Simulation summary

Compound; Symmetry; Case; measured; Functional; Remark; Result
Ta2Nb2AsBi3; C2; ε_biax = -2% in the (001) plane; -; LDA; -; V/N 20.1 A^3/atom
Mo2WTaSi8; I-4m2; -; -; GGA-PBE; -; "mass per unit volume 7.761 g cm⁻³; mean nearest-neighbour (NN) spacing 2.639 Å; cell length a 4.580 Å; c 15.94 Å; average Ta-site bond length (10 nearest neighbors) 2.655 Å"
CoTiSi; Pnma; -; -; LAK; doubtful: the average over energy may be far from the value at the Fermi level itself, and can even change the other way; DOS within ~0.4 eV of EF 0.694 states/eV per atom
CoNiSi2; Pmn21; -; -; GGA-PBE; -; calculated band gap 0.00 eV
Mg4CaBaP4; P2/m; ε_biax = +2% in the (100) plane; -; r²SCAN; -; V/N 24.1 A^3/atom
MoW3Se8; Pmm2; ε_biax = +3% in the (010) plane; -; PET-OMAD-S+D3(BJ) (machine-learned potential); -; "strain energy per atom 25.13 meV per atom; mean in-plane stress (negative in compression) 6.807 GPa"
3C-SiC; F-43m; -; highest zone-centre phonon 797.5 cm⁻¹ (3C (zinc blende), 292 K, FTIR reflectance); GGA-PBE; without LO-TO splitting; top zone-centre optical mode 775 cm-1
Sn2CaBaO6; P4/mmm; -; -; LDA; -; calculated Eg^dir 1.458 eV